We ran SevenNet-0 (machine-learned potential) on ScAlO3 in R3m and found that its volume is 10.6 Å³ per atom. In the lab, ScAlO3 (Pnma) shows a volume of 9.30 Å³/atom (diffraction).
When orthorhombic ZrTi3Si4 in Pmmm, #47 is calculated with WC, the formation energy is -0.59 eV per atom.
We ran PBE on trigonal B2AlP2As in P3m1, #156 and found that its volume is 15.4 Å³ per atom.
We ran PBE0@PBE on monoclinic K2WO4 in C2/m, #12 (-0.8% biaxial strain in the (001) plane) and found that its computed smallest direct gap is 7.230 eV.
When Pr2CuO4 in I4/mmm is calculated with MACE-MPA-0 (machine-learned potential), the volume is 14.3 Å³ per atom. In the lab, it shows a volume of 13.69 Å³/atom (diffraction).
We ran HSE06 on monoclinic Mg2SiMoO7 in Cm, #8 and found that its computed band gap is 3.97 eV.
We ran LDA on hexagonal Ti2Ru2AsP in P-6, #174 and found that its density is 8.077 g/cm³, its mean distance to the nearest neighbour is 2.428 Å, its lattice constant a is 6.212 Å, its lattice constant c is 7.451 Å and its mean distance from the Ti site to its 15 nearest neighbours is 2.886 Å.
When siderite (FeCO3) in R-3c (-2% biaxial strain in the (11-20) plane) is calculated with r2SCAN, the density of states within about 0.2 eV of the Fermi level is 0.772 states/eV per atom, the spin polarisation near the Fermi level is -100 % and the largest spin moment on one atom is 3.665 μB. In experiments on unstrained FeCO3 (calcite type, R-3c), the ordered moment is 5 μB (for Fe, neutron diffraction).
When TlTaS3 in Pnma (+1.5% uniaxial strain along [100]) is calculated with r2SCAN, the volume is 23.9 Å³ per atom. As measured, unstrained TlTaS3 (Pnma) has a volume of 22.97 Å³/atom (diffraction).
We ran r2SCAN on tetragonal SnSi2Ge3 in I-4m2, #119 and found that its formation energy is 0.07 eV per atom.
When rhombohedral Hf4ZrC4O in R3m, #160 (+1.6% uniaxial strain along [1-100]) is calculated with MACE-MPA-0 (machine-learned potential), the energy relative to the unstrained cell is 4.091 meV/atom and the uniaxial stress, positive in tension is 6.445 GPa.
When cubic Cr4CdSb3O12 in Im-3, #204 is calculated with PBE+U, the volume is 11.7 Å³ per atom.
When MnFe2 in P-3m1 is calculated with PBE (remark: doubtful: it includes the strain energy of another functional's geometry), the formation energy is 0.23 eV per atom.
We ran PBEsol on cubic HgAg3 in Pm-3m, #221 (on the lattice of HgTi3) and found that its computed band gap is 0.00 eV.
When trigonal Y3Al2GaO9 in P-3m1, #164 is calculated with HSE06@PBE, the computed band gap is 4.63 eV.
When monoclinic In2SeS in Pm, #6 (-2.4% biaxial strain in the (001) plane) is calculated with LDA, the hole mass (harmonic mean over directions) is 0.207 m_e.
When rhombohedral MgCd4O5 in R3m, #160 is calculated with rSCAN, the mean electron effective mass is 0.10 electron masses.
We ran PBEsol on rhombohedral YTaC2 in R-3m, #166 and found that its formation energy is -0.57 eV per atom.
When monoclinic Ga3Nb3N8 in Pm, #6 (-2% biaxial strain in the (100) plane) is calculated with PBE, the volume is 14.0 Å³ per atom.
We ran vdW-DF-cx on monoclinic TiNi3Si3Ge in Pm, #6 (on the lattice of TiPt3Si3Ge) and found that its density of states within about 0.2 eV of the Fermi level is 0.716 states/eV per atom.
We ran MACE-MPA-0 (machine-learned potential) on rhombohedral Co4InGe3 in R3, #146 and found that its formation energy is -0.07 eV per atom.
When Pt5Ni3 in Cmm2 is calculated with PBE, the net magnetic moment is 0.50 μB per atom.
We ran SevenNet-0 (machine-learned potential) on ZnTe (remark: without LO-TO splitting) and found that its highest zone-center phonon frequency is 156 cm⁻¹. When it is measured, the highest zone-centre phonon is 177 cm⁻¹ (zinc blende, single crystal, 300 K, off-resonance Raman).
We ran HSE06@PBE on orthorhombic W2MoO9 in Cmmm, #65 (+2.25% shear strain between [100] and [010]) and found that its computed band gap is 1.72 eV.
When GaAlPBi in Pmm2 is calculated with PET-OMat-S (machine-learned potential), the volume is 26.6 Å³ per atom.
We ran LDA on orthorhombic Cr2OSCl2 in Pmm2, #25 (on the lattice of Cr2OSBr2) and found that its largest spin moment on one atom is 3.231 μB.
When monoclinic Zr2WTiSi4 in Pm, #6 (-1.6% uniaxial strain along [100]) is calculated with vdW-DF-C09, the computed band gap is 0.00 eV.
When orthorhombic La3Sc in Imm2, #44 (+2.4% uniaxial strain along [010]) is calculated with MACE-MPA-0 (machine-learned potential), the volume is 34.2 Å³ per atom.
We ran PBEsol on rhombohedral In3GaO6 in R3, #146 (-0.8% biaxial strain in the (0001) plane) and found that its computed band gap is 1.47 eV.
We ran PBEsol on B20 NiSi and found that its density is 6.459 g/cm³, its mean distance to the nearest neighbour is 2.342 Å, its lattice constant a is 4.469 Å and its mean distance from the Ni site to its 13 nearest neighbours is 2.560 Å. Measurements on NiSi (orthorhombic, Pnma) find a density of 5.92 g/cm³ (theoretical density).
When WMoS2Se2 in P3m1 (-3.6% biaxial strain in the (0001) plane) is calculated with optB88-vdW (remark: doubtful: the gap is so narrow that the bands may be inverted), the hole mass (harmonic mean over directions) is 0.863 m_e.
When SiSSe in P3m1 is calculated with PET-MAD-S 1.6+D3(BJ) (machine-learned potential), the formation energy is -0.54 eV per atom.